{"formula": "Ru2Ni", "sg": "P-3m1", "xc": "GGA-PBEsol", "remark": "without LO-TO splitting", "maximum zone-center phonon frequency (no LO-TO splitting) [cm-1]": 259}
{"formula": "ordered Cd1.5Zn0.5SnO3", "sg": "C2", "xc": "r²SCAN", "average electron effective mass [mₑ]": 1.09}
{"formula": "Cu2IrTi", "sg": "P4/mmm", "xc": "HSE", "calculated electronic band gap [eV]": 0.00}
{"formula": "ScZrAg4Ga2", "sg": "P-6m2", "xc": "mBEEF", "electronic DOS in a window of about ±0.2 eV centered on the Fermi energy [states/eV per atom]": 0.276}
{"formula": "CoPtGeSi", "sg": "Pmn2_1", "xc": "MACE-MPA-0 (machine-learned potential)", "remark": "without LO-TO splitting", "maximum zone-center phonon frequency (no LO-TO splitting) [cm-1]": 413}
{"formula": "Ni2CuAl", "sg": "P4/mmm", "xc": "PET-OMAD-S (machine-learned potential)", "average volume per atom [A^3/atom]": 11.2}
{"formula": "Ti2MoAl2", "sg": "C2/m", "xc": "AM05", "electronic DOS in a window of about ±0.2 eV centered on the Fermi energy [states/eV per atom]": 0.693}
{"formula": "SnPb4Te5", "sg": "Immm", "xc": "LDA", "remark": "doubtful", "average electron effective mass [mₑ]": 0.11}
{"formula": "In4Al2PBi5", "sg": "P3m1", "xc": "PET-OMAD-S (machine-learned potential)", "remark": "without LO-TO splitting", "maximum zone-center phonon frequency (no LO-TO splitting) [cm-1]": 291}
{"formula": "ZnHfMg", "sg": "P4/nmm", "xc": "N12", "remark": "without LO-TO splitting", "maximum zone-center phonon frequency (no LO-TO splitting) [cm-1]": 260}
{"formula": "MgSrBaB2S6", "sg": "Cm", "xc": "TASK", "calculated minimum vertical band gap [eV]": 2.902}
{"formula": "Au2SnTe3", "sg": "Cmc21", "xc": "rVV10", "remark": "doubtful: the cells may differ in a second way, such as a distortion that only some of them made, so their differences needn't come from the stated change", "E_form [eV per atom]": -0.01}
{"formula": "ordered In0.6Ga0.4P0.8Sb0.2", "sg": "R3m", "case": "under biaxial strain of +1.6% in the (0001) plane", "xc": "LDA", "calculated electronic band gap [eV]": 0.00}
{"formula": "AlAgSiS4", "sg": "I-4", "xc": "PET-MAD-S 1.6+D3(BJ) (machine-learned potential)", "remark": "without LO-TO splitting", "maximum zone-center phonon frequency (no LO-TO splitting) [cm-1]": 509}
{"formula": "Al4CuNbTi2", "sg": "Pmmm", "xc": "SevenNet-0 (machine-learned potential)", "average volume per atom [A^3/atom]": 15.7}
{"formula": "Ga2Zn2Y", "sg": "I4/mmm", "case": "external pressure of 1.5 GPa", "xc": "r²SCAN", "remark": "without LO-TO splitting", "maximum zone-center phonon frequency (no LO-TO splitting) [cm-1]": 264}
{"formula": "InAgC4N4", "sg": "P-43m", "case": "external pressure of 3 GPa", "xc": "B3PW91", "calculated minimum vertical band gap [eV]": 5.996}
{"formula": "aluminium nitride (AlN)", "sg": "Fm-3m", "case": "under biaxial strain of -2% in the (110) plane", "xc": "HSE", "calculated electronic band gap [eV]": 5.80, "observed": "unstrained AlN (phase not stated): band gap = 6.2 eV (extrapolated to 0 K, Varshni fit)"}
{"formula": "Au5Ti", "sg": "Cmmm", "case": "external pressure of 5 GPa", "xc": "CHGNet 0.3.0 (machine-learned potential)", "average volume per atom [A^3/atom]": 17.0}
{"formula": "ZrTe", "sg": "P-6m2", "case": "+1.5% uniaxial strain along [11-20]", "xc": "r²SCAN", "average volume per atom [A^3/atom]": 24.4, "observed": "unstrained ZrTe (P-6m2): volume = 23.63 Å³/atom (diffraction)"}
{"formula": "MoZr4HfN6", "sg": "P3m1", "xc": "GGA-PBEsol", "ab-plane electron-phonon resistivity at 300 K [micro-ohm cm]": 132.8, "phonon contribution to the c-axis resistivity at 300 K [micro-ohm cm]": 121.5, "electron-phonon coupling strength λ": 1.303, "mean free path of electrons at 300 K [nm]": 3.390}
{"formula": "Mg2Sc2Cu", "sg": "I4/mmm", "case": "-1.5% uniaxial strain along [100]", "xc": "HSE03", "electronic DOS in a window of about ±0.2 eV centered on the Fermi energy [states/eV per atom]": 0.485}
{"formula": "CdZnPbO4", "sg": "Imma", "xc": "GGA-PBEsol", "average volume per atom [A^3/atom]": 13.4}
{"formula": "BiInCdMg", "sg": "Pmmm", "case": "uniaxial [001] strain of -2.4%", "xc": "mBEEF", "electronic DOS in a window of about ±0.2 eV centered on the Fermi energy [states/eV per atom]": 0.378, "⟨vF⟩ [10⁵ m/s]": 9.793}